Compound  Symmetry  Method  Result  experiment
Al₂La₂SrO₇  Cmmm  HSE  elastic modulus E at the HSE06 level 270 GPa; modulus of rigidity (G) 108 GPa; elastic bulk modulus 177 GPa; θD 605 K  Al2La2SrO7 (I4/mmm): bulk modulus 137 GPa; Al2La2SrO7 (I4/mmm): shear modulus 100 GPa (polycrystal, 88.1% dense, ultrasonic), Debye temperature 586 K (polycrystal, 88.1% dense, from elastic constants, ultrasonic sound velocities)
NiSrTeO₆  P312  HSE  elastic modulus E at the HSE06 level 146 GPa; modulus of rigidity (G) 56.8 GPa; elastic bulk modulus 113 GPa; minimum single-crystal shear modulus G_min 37.4 GPa  -